{"compound": "CdSn3S3Te", "space_group": "Pmm2", "method": "GGA-PBEsol", "average volume per atom [A^3/atom]": 24.7}
{"compound": "ZrS", "space_group": "P4/nmm", "measured": "volume = 19.88 Å³/atom (diffraction)", "method": "r²SCAN", "average volume per atom [A^3/atom]": 18.0}
{"compound": "Zn2STe", "space_group": "R3m", "system": "+2.25% uniaxial strain along [0001]", "method": "r²SCAN", "average volume per atom [A^3/atom]": 24.0}
{"compound": "alpha-PbO2-type germania", "measured": "GeO2 (P42/mnm): volume = 9.22 Å³/atom (diffraction)", "method": "GGA-PBEsol", "average volume per atom [A^3/atom]": 9.2}